cubic perovskite cesium calcium bromide (Pm-3m, cubic), uniaxially strained by +0.5% along [001] | r²SCAN | ρ 3.664 g/cc | average nearest-neighbor distance ⟨d_NN⟩ 3.094 angstrom | smallest first-neighbour distance of calcium 2.854 angstrom | longest Ca bond length in the first coordination shell 2.870 angstrom | average transverse strain -0.075 %; vs experiment: CsCaBr3 (Pm-3m): density 3.72 g/cm³ (Eu2+-doped)
K2CaIBr3 (Cm, monoclinic), +3% axial strain along [010] at fixed cross-section | GGA-PBEsol | static dielectric constant 8.3
AlVO4 (F-43m) | GGA-PBEsol | modulus of rigidity (Hill average) 22.87 GPa | polycrystalline Young's modulus (Hill) 63.76 GPa | elastic stiffness coefficient c11 118.8 GPa | elastic stiffness coefficient c12 90.57 GPa | elastic stiffness coefficient c44 31.63 GPa
TaNb2Mo3 (Cmmm, orthorhombic) | r²SCAN | near-Fermi-level density of states (DOS, window half-width ≈ 0.2 eV) 0.587 states/eV per atom
MnF3 (manganese(III) fluoride) (R-3c, rhombohedral), in the unit cell of CoF3 | r2SCAN+rVV10 | net magnetic moment μ 1.00 μ_B/atom
TiRh3 (Pm-3m) | r²SCAN | lattice parameter a 3.821 angstrom | ρ 10.62 g/cc | average nearest-neighbor distance ⟨d_NN⟩ 2.702 angstrom; vs experiment: a = 3.845 Å (annealed at 600 to 900 C), density 10.51 g/cm³
Cs2TeSOF4 (Cm, monoclinic) | r²SCAN | static dielectric constant 7.7
K2MnCl4Br2 (I4/mmm, tetragonal), +1.2% (001) biaxial strain | HSE | highest spin magnetic moment among all atomic sites 3.324 Bohr magnetons | ΔE vs. the undeformed cell 0.482 meV atom⁻¹ | average in-plane normal stress (+ tensile, − compressive) 0.202 GPa
YCuW2O8 (P-1, triclinic) | r²SCAN (remark: without LO-TO splitting) | highest optical phonon frequency at Γ 912 cm^-1
Hf8Pd (I4/mmm) | r²SCAN (remark: without LO-TO splitting) | highest optical phonon frequency at Γ 147 cm^-1
ordered Mg0.25Zn0.75O (Pm, monoclinic) | vdW-DF3-opt1 | calculated E_g (direct) 1.293 eV; vs experiment: Mg0.25Zn0.75O (alloy, P63mc): band gap 3.83 eV (film, optical absorption)
Mg2GaSi (Amm2, orthorhombic), uniaxially strained by -1.5% along [100] | TM (remark: doubtful: the cell isn't fully relaxed) | average volume per atom 18.5 Å³/atom
Al6NP5 (Pmm2) | GFN1-xTB (tight binding) | modulus of rigidity (Hill average) 37.17 GPa | polycrystalline Young's modulus (Hill) 95.00 GPa | Poisson's ratio (Hill) 0.278 | empirical-model Hv 5.612 GPa | speed of sound (longitudinal, polycrystalline) 7.250 km/s | polycrystalline transverse sound velocity 4.020 km/s
Ni2B (dinickel boride) (I4/mcm, tetragonal), uniaxially strained by -2.4% along [001] | HSE | calculated band gap E_g 0.00 eV; vs experiment: unstrained Ni2B (I4/mcm): band gap 0 eV (metallic, no gap)
SnBiTe3 (R-3, rhombohedral) | r2SCAN+D3(BJ)-ATM | electron effective mass m* 0.10 m₀
cubic spinel cadmium indate | GGA-PBEsol | highest phonon frequency at q = 0 for the cell used in the calculation 581.2 cm^-1
Ti6N (P-31m, trigonal), +1% (0001) biaxial strain | GFN1-xTB (tight binding) (remark: without LO-TO splitting) | highest optical phonon frequency at Γ 324 cm^-1
La5Lu3O12 (Pm, monoclinic) | HSE | calculated band gap E_g 3.73 eV
TiSiC2 (P6_3mc, hexagonal) | LDA (remark: doubtful: it includes the strain energy of another functional's geometry) | E_form -0.08 eV per atom
Y2ScRh3 (P4/mmm, tetragonal) | GGA-PBEsol | average volume per atom 18.3 Å³/atom
Cu8Ga (I4/mmm, tetragonal), in the unit cell of Pd8Ga | r2SCAN+rVV10 (remark: doubtful) | near-Fermi-level density of states (DOS, window half-width ≈ 0.2 eV) 0.355 states/eV per atom
TaNb2Sb3 (Imm2, orthorhombic), P = 6 GPa | r²SCAN | lowest ω_opt(Γ) (< 0 if imaginary) 44.13 cm^-1
SrCaSe6 (P-4) | r²SCAN (remark: without LO-TO splitting) | highest optical phonon frequency at Γ 254 cm^-1
In3GaP2Sb2 (R3m) | TPSS (remark: doubtful: it includes the strain energy of another functional's geometry) | E_form -0.12 eV per atom